First-principles data

When SiO2 (P41212) is measured, the C44 is 67.2 GPa (Brillouin scattering). We ran RPBE on alpha-cristobalite SiO₂ and found that its elastic modulus C44 is 66.47 GPa.